First-principles data

When tetragonal AlCuSe₄Si (I-4) (-3% biaxial strain parallel to (001)) is calculated with PET-OMat-S (machine-learned potential), the volume is 22.5 Å³/atom.
We ran vdW-DF2 on monoclinic PtSe₄W (P2/m) and found that its volume is 25.3 Å³/atom.
We ran DFT-LDA on an isolated sheet of MoSeTe (both in-plane lattice constants changed by +2.4%) and found that its lowest optical phonon at the zone centre (negative if imaginary) is 135.1 cm⁻¹.
We ran optB88-vdW on orthorhombic Te₈Ti₃W (Imm2) and found that its density of states within about 0.4 eV of the Fermi level is 0.631 states/eV per atom.
When rock-salt ClNa is calculated with SCAN, the volume is 21.8 Å³/atom. In experiments on ClNa (Fm-3m), the volume is 22.43 Å³/atom (diffraction).
We ran hybrid DFT (HSE06) on ScGaN2 (P3m1) and found that its calculated band gap is 3.23 eV.
When hexagonal GeS (P6₃mc) is calculated with rev-vdW-DF2, the formation energy is -0.19 eV/atom. Experiment gives GeS (Pnma) a formation enthalpy of -69 kJ/mol, or -0.358 eV/atom (298 K).
When rhombohedral BiSb₃Se₃Te₃ (R3m) (uniaxially strained by -0.8% along [100]) is calculated with B3LYP, the calculated smallest direct gap is 0.953 eV.
We ran DFT (r2SCAN) on monoclinic Cu₃Ni₃Sn₂ (Pm) and found that its density of states within about 0.2 eV of the Fermi level is 0.453 states/eV per atom.
We ran MACE-MPA-0 (machine-learned potential) on orthorhombic BaCl₂ (Pnma) (-0.75% biaxial strain parallel to (100)) and found that its volume is 30.6 Å³/atom. Measurements on unstrained BaCl2 (Pnma) find a volume of 29.24 Å³/atom (diffraction).
When cubic As₄Mg₃Y₂ (P-43m) is calculated with MACE-MPA-0 (machine-learned potential) (remark: without LO-TO splitting), the highest zone-center phonon is 268 cm-1.
When trigonal ordered InSe₀.₇₅S₀.₂₅ (P3m1) (17% unlike-species pairs, P3m1 ordering) is calculated with PET-OMat-S+D3(BJ) (machine-learned potential), the volume is 28.5 Å³/atom.
When an isolated sheet of Te₂V is calculated with DFT (PBEsol) (remark: doubtful), the lattice constant b is 6.099 Å.
We ran rev-vdW-DF2 on orthorhombic Cl₂I₂Ta (Immm) and found that its volume is 29.9 Å³/atom.
We ran DFT (PBEsol) on Cu2In2S3Se (C2) (+1% uniaxial strain along [010], other dimensions held) and found that its energy relative to the unstrained cell is 0.616 meV/atom and its uniaxial stress, positive in tension is 0.907 GPa.
We ran PW91 on PbTiO2S (P4/mmm) (remark: doubtful: it includes the strain energy of another functional's geometry) and found that its formation energy is -1.75 eV/atom.
When alpha-SSn (Pnma) (uniaxially strained by +0.5% along [001]) is calculated with rev-vdW-DF2, the longest distance from S to its first shell of neighbours is 2.692 Å and the mean transverse strain is -0.163 %.
When monoclinic B₈CrW (C2/m) (+0.8% biaxial strain parallel to (010)) is calculated with PET-OMat-S (machine-learned potential), the energy relative to the unstrained cell is 2.372 meV/atom and the mean in-plane stress, positive in tension is 5.693 GPa.
We ran HSE06+D3(BJ) on rhombohedral ordered Sc₀.₅In₀.₅N (R-3m) (uniaxially strained by +3% along [1-100]) and found that its calculated smallest direct gap is 3.182 eV.
When tetragonal AsMgNa (P4/nmm) ((001) biaxial strain, ε_∥ = -2.25%, ε_⊥ = 0) is calculated with DFT (PBEsol), the energy relative to the unstrained cell is 6.517 meV/atom and the mean in-plane stress, positive in tension is -2.131 GPa.
When trigonal PtSn₂Zn (P-3m1) is calculated with DFT-LDA, the density of states at the Fermi level is 0.364 states/eV per atom and the mean Fermi velocity is 9.563 10⁵ m/s.
When hexagonal AgClInP (P-6m2) is calculated with revPBE, the density of states within about 0.2 eV of the Fermi level is 0.511 states/eV per atom and the mean Fermi velocity is 5.333 10⁵ m/s.
We ran DFT (r2SCAN) on ZrTiSn2S8 (C2/m) (-2.4% biaxial strain in the (001) plane) and found that its lattice constant a is 12.20 Å, its lattice constant b is 7.159 Å, its lattice constant c is 7.181 Å, its density is 3.966 g/cm³, its mean distance to the nearest neighbour is 2.485 Å and its shortest distance from Sn to its first shell of neighbours is 2.519 Å.
We ran hybrid DFT (HSE06) on cubic O₈VZr₃ (Pm-3m) (pressurized to 4 GPa) and found that its calculated band gap is 0.00 eV.
When zinc-blende InAs (F-43m) (+3% biaxial strain in the (110) plane) is calculated with PBE+D3(BJ), the energy relative to the unstrained cell is 15.88 meV/atom and the mean in-plane stress, positive in tension is 2.929 GPa.
We ran DFT (r2SCAN) on Si2GeO6 (C222) (remark: doubtful) and found that its hole mass (harmonic mean over directions) is 3.001 m_e.
When a sheet of ZrTiSe2Te2 (+0.75% biaxial strain in its plane) is calculated with DFT (PBE), the energy relative to the unstrained cell is 1.004 meV/atom and the mean in-plane stress, positive in tension is 0.527 N/m.
When HfTiTa2Si8 (Pm) is calculated with PET-OMAD-S (machine-learned potential), the bulk modulus is 148 GPa.
When monoclinic Li2ZrO3 (C2/c) (+3% biaxial strain in the (001) plane) is calculated with GLLB-SC, the electron effective mass is 0.95 m_e.
We ran hybrid DFT (HSE06) on orthorhombic O₃PbSn (Amm2) and found that its calculated band gap is 3.02 eV. Experimentally, O3PbSn (Fd-3m) has a band gap of 2.8 eV (powder, UV-vis diffuse reflectance).
When cubic CN₃V₄ (Pm-3m) (cell parameters taken from Ti₄CN₃) is calculated with DFT (PBE), the magnetic moment is 0.00 μB/atom.
When elpasolite AlF₆NaRb₂ (Fm-3m) is calculated with revPBE+D3(BJ), the calculated band gap is 7.08 eV.